{"compound": "Ga2N4ScY", "space_group": "#160", "method": "PBE", "average electron effective mass [m_e]": 0.32}
{"compound": "CaO3Sr2", "space_group": "#164", "system": "+2.4% (0001) biaxial strain, out-of-plane dimension fixed", "method": "rigid-ion Morse (force field)", "energy relative to the unstrained structure [meV/atom]": 10.52, "mean in-plane normal stress in the tension-positive convention [GPa]": 4.200}
{"compound": "Au4CeSi2", "space_group": "#65", "method": "LDA (VWN)", "remark": "doubtful", "DOS within ~0.2 eV of EF [states/eV per atom]": 1.184, "degree of spin polarisation around EF [%]": 65.28}
{"compound": "silver (Ag)", "method": "SCC-DFTB (tight binding)", "cell volume per atom [A^3/atom]": 19.3, "experiment": "volume = 17.06 Å³/atom (diffraction)"}